Within r2SCAN+D4, Sr2CuO3 (Immm) (+1% biaxial strain in the (010) plane) is found to have an electronic density of states near the Fermi level (within about 0.2 eV) of 0.118 states/eV per atom. Within vdW-DF3-opt2, Sr<sub>2</sub>IrCd (Cm) is found to have an electronic density of states near the Fermi level (within about 0.2 eV) of 0.710 states/eV per atom and a Fermi-surface average of v<sub>F</sub> of 3.865 10⁵ m/s. Within rev-vdW-DF2, WZr<sub>2</sub>TiN<sub>4</sub> (Pmm2) is found to have an electronic density of states near the Fermi level (within about 0.2 eV) of 0.405 states/eV per atom. Within PBEsol, MoPt2-type WPt<sub>2</sub> ((001) plane strained biaxially by +1%) is found to have an electronic density of states near the Fermi level (within about 0.2 eV) of 0.557 states/eV per atom, a Fermi-surface average of v<sub>F</sub> of 5.600 10⁵ m/s, an elastic strain energy of 5.839 meV/atom and an avg. in-plane stress (+ = tension) of 6.142 GPa. TaFe<sub>3</sub>Ni<sub>2</sub> (Fmm2) was studied in r2SCAN, where its electronic density of states near the Fermi level (within about 0.2 eV) equals 0.596 states/eV per atom, its spin polarization P close to the Fermi level equals -33.20 % and its highest spin magnetic moment among all atomic sites equals 3.012 Bohr magnetons. Nd<sub>2</sub>AuZnSi<sub>2</sub> (P-6m2) was studied in PBEsol (remark: doubtful: the average over energy may be far from the value at the Fermi level itself, and can even change the other way), where its electronic density of states near the Fermi level (within about 0.2 eV) equals 2.815 states/eV per atom. MgZr2Ta (Cmmm) was studied in BEEF-vdW, where its electronic density of states near the Fermi level (within about 0.2 eV) equals 1.024 states/eV per atom and its Fermi-surface average of v<sub>F</sub> equals 2.777 10⁵ m/s. Within HSE06, ZrTiSi (I4/mmm) (-1.2% biaxial strain in the (001) plane) is found to have an electronic density of states near the Fermi level (within about 0.2 eV) of 0.720 states/eV per atom, an elastic strain energy of 4.608 meV/atom and an avg. in-plane stress (+ = tension) of -3.559 GPa. FePd (I4<sub>1</sub>/amd) ((001) plane strained biaxially by +1%) was studied in PBEsol, where its electronic density of states near the Fermi level (within about 0.2 eV) equals 1.039 states/eV per atom, its Fermi-surface average of v<sub>F</sub> equals 2.855 10⁵ m/s, its spin polarization P close to the Fermi level equals -73.05 %, its highest spin magnetic moment among all atomic sites equals 2.955 Bohr magnetons, its elastic strain energy equals 1.900 meV/atom and its avg. in-plane stress (+ = tension) equals 2.139 GPa. When unstrained FePd (P4/mmm) is measured, the ordered moment is 3.01 μB (powder, for Fe, neutron diffraction at room temperature). TaNb3 (P2/m) (on the lattice of TaMo3) was studied in LDA, where its electronic density of states near the Fermi level (within about 0.2 eV) equals 1.265 states/eV per atom. HfRuNiSi<sub>2</sub> (I-4m2) was studied in HSE06, where its electronic density of states near the Fermi level (within about 0.2 eV) equals 0.322 states/eV per atom, its Hill shear modulus equals 106.9 GPa, its VRH Young's modulus equals 273.3 GPa, its single-crystal elastic constant C11 equals 319.4 GPa, its single-crystal elastic constant C12 equals 152.0 GPa and its single-crystal elastic constant C13 equals 135.8 GPa. Within optB88-vdW, NbAsS (Immm) is found to have an electronic density of states near the Fermi level (within about 0.2 eV) of 0.796 states/eV per atom.